[HSE06+D3] CuHgInTe3 in C2221: calculated band-gap energy = 0.81 eV
[HSE06] Ru₂SeS₃ in P2₁, #4: calculated band-gap energy = 1.46 eV
[HSE06] Al₄CO₄ (aluminum tetraoxycarbide) in Cmc2₁, #36: calculated band-gap energy = 5.19 eV
[HSE06+D3] MoSeS in P63mc: calculated band-gap energy = 1.18 eV [lab value: MoSeS (P3m1): optical gap 1.78 eV (film, 1 layer, 0 K, photoluminescence of the neutral exciton)]
[r2SCAN] Al₇V₂₄BO₇₂ in P1̄, #2: calculated band-gap energy = 2.54 eV
[r2SCANh] VBe₁₆Ge₁₅As₃₂ in P4̄, #81: calculated band-gap energy = 0.83 eV
[r2SCAN] K₄Ta₃O₁₀ in I4/mmm, #139: calculated band-gap energy = 0.00 eV
[HSE06] Rb₃K(TeO₃)₂ in P3̄m1, #164: calculated band-gap energy = 4.72 eV
[HSE06] MgZn23Ga24O24N24 in Cm: calculated band-gap energy = 1.82 eV
[HSE06] TbPdGe in Pnma, #62 (remark: 4f levels left out): calculated band-gap energy = 0.00 eV
[HSE06] Ba₄CoNbO₈ in Cmmm, #65: calculated band-gap energy = 3.09 eV
[HSE06] HfSe₂I₂ in C2/m, #12: calculated band-gap energy = 2.28 eV
[HSE06] Cu7Mn11O24 in P1: calculated band-gap energy = 1.18 eV
[HSE06] WMn₂P₁₂ in C2/c, #15: calculated band-gap energy = 0.54 eV
[r2SCAN] Y16VRh15 in Fm-3m: calculated band-gap energy = 0.00 eV
[HSE06] Ag3InI6 in C2: calculated band-gap energy = 2.24 eV
[r2SCAN] CaMgSi (calcium magnesium silicide) in Pnma, #62: calculated band-gap energy = 0.17 eV [lab value: band gap 0.26 eV (photoemission)]
[r2SCAN+U] ZnFe2V3O11 in P-1: calculated band-gap energy = 0.70 eV
[r2SCAN+rVV10] TlAgSe in Pnma, #62: calculated band-gap energy = 0.85 eV
[DD-r2SCANH with spin-orbit coupling] KPbVO₄ in Pnma, #62: calculated band-gap energy = 5.27 eV
[HSE06] Ir4Ge5 in P-4c2: calculated band-gap energy = 0.44 eV
[HSE06] hexagonal gallium telluride: calculated band-gap energy = 0.92 eV [lab value: GaTe (P63/mmc): smallest direct gap 1.45 eV (film, optical transmission)]
[r2SCAN] Cs₂TiGe₃O₉ in P6₃/m, #176: calculated band-gap energy = 3.64 eV
[HSE06] TlTaS3 in Pnma: calculated band-gap energy = 0.92 eV [lab value: optical gap 0.78 eV (at an unstated temperature)]